Crystal; Symmetry; Theory; Result; experimental value
TaNi4; I4/m, No. 87; DFT-r2SCAN; "saturation magnetic polarisation J_s 0.067 T; spin polarization at E_F -23 %"; -
Li2CeNpSe4; P2/m; DFT-r2SCAN; saturation magnetic polarisation J_s 0.29 T; -
RbCe2Cl6; C2/c, No. 15; r²SCAN+U; saturation magnetic polarisation J_s 0.11 T; -
K2SrPaTe4; P2/m, No. 10; r²SCAN+rVV10; saturation magnetic polarisation J_s 0.039 T; -
Co8Ge; I4/mmm, No. 139; DFT-r2SCAN; "saturation magnetic polarisation J_s 1.65 T; spin polarization at E_F -57 %"; -
Ce3Ru2In3; C2/m, No. 12; DFT-r2SCAN; "saturation magnetic polarisation J_s 0.071 T; spin polarization at E_F 16 %"; -
Co5PdS8; F-43m, No. 216; DFT-r2SCAN; "saturation magnetic polarisation J_s 0.057 T; spin polarization at E_F 62 %"; -
U2Pu3NbN6; C2/m, No. 12; DFT-r2SCAN; "saturation magnetic polarisation J_s 0.89 T; spin polarization at E_F -74 %"; -
La6YMg2; Fmmm; DFT-r2SCAN; "saturation magnetic polarisation J_s 0.053 T; spin polarization at E_F -16 %"; -
Na2V(CO3)(PO4); P21, No. 4; r²SCAN+U; saturation magnetic polarisation J_s 0.16 T; -
La3Sn2; P4/mbm, No. 127; DFT-r2SCAN; "saturation magnetic polarisation J_s 0.061 T; spin polarization at E_F 20 %"; -
BaCrTe3; Pbcm, No. 57; r²SCAN+rVV10; "saturation magnetic polarisation J_s 0.25 T; spin polarization at E_F 55 %"; -
Cu2MgMn4(PO4)6; C2, No. 5; r²SCAN+U; saturation magnetic polarisation J_s 0.36 T; -
Ba2NiOsO6; P-3m1, No. 164; r²SCAN+U; "saturation magnetic polarisation J_s 0.008 T; spin polarization at E_F 21 %"; saturation moment per atom = 0.071 μB (powder, 5 K, SQUID isothermal magnetization)
TiRhGe; Ima2, No. 46; DFT-r2SCAN; "saturation magnetic polarisation J_s 0.14 T; spin polarization at E_F 4 %"; -
Lu5Ge3O; I4/mcm; DFT-r2SCAN; "saturation magnetic polarisation J_s 0.062 T; spin polarization at E_F 79 %"; -
CaRhP2O7; Imma, No. 74; DFT-r2SCAN; "saturation magnetic polarisation J_s 0.026 T; spin polarization at E_F -81 %"; -
YbCu3Mn4O12; Im-3, No. 204; r²SCAN+U; "saturation magnetic polarisation J_s 0.67 T; spin polarization at E_F 100 %"; -
EuCo2Si2; I4/mmm, No. 139; DFT-r2SCAN; "saturation magnetic polarisation J_s 1.05 T; spin polarization at E_F 47 %"; -
cubic elpasolite Cs2NaEuF6; -; DFT-r2SCAN; saturation magnetic polarisation J_s 0.37 T; -
Mn2Fe3; C2/c, No. 15; DFT-r2SCAN; "saturation magnetic polarisation J_s 2.78 T; spin polarization at E_F -47 %"; -
Co2Fe3W(PO4)6; R3; r²SCAN+U; saturation magnetic polarisation J_s 0.11 T; -
EuAu; Pnma, No. 62; DFT-r2SCAN; "saturation magnetic polarisation J_s 1.55 T; spin polarization at E_F 35 %"; -
Na2CaEuF8; I-4m2; DFT-r2SCAN; saturation magnetic polarisation J_s 0.37 T; -